{"compound": "CSi3", "space_group": "P3m1", "method": "WC", "volume [Å³/atom]": 14.5}
{"compound": "rutile-type RuO2", "method": "GFN1-xTB (tight binding)", "volume [Å³/atom]": 10.6, "measured": "volume = 10.45 Å³/atom (diffraction)"}
{"compound": "ScPt2Ga", "space_group": "Fm-3m", "method": "PET-OMat-S (machine-learned potential)", "volume [Å³/atom]": 16.5}
{"compound": "rocksalt RbI", "method": "PET-OMAD-S (machine-learned potential)", "volume [Å³/atom]": 48.5, "measured": "volume = 49.21 Å³/atom (diffraction)"}
{"compound": "Sc4S3N", "space_group": "Pm-3m", "method": "DFT (LDA)", "volume [Å³/atom]": 15.2}
{"compound": "YPb3S4", "space_group": "Pm-3m", "method": "PET-OMAD-S (machine-learned potential)", "volume [Å³/atom]": 24.4}
{"compound": "α-Hf", "system": "-1% biaxial strain in the (0001) plane", "method": "AM05", "volume [Å³/atom]": 21.3, "measured": "unstrained Hf (P63/mmc): volume = 22.35 Å³/atom (diffraction)"}
{"compound": "PbFCl-type SrFCl", "method": "vdW-DF-C09", "volume [Å³/atom]": 19.0, "measured": "volume = 19.74 Å³/atom (diffraction)"}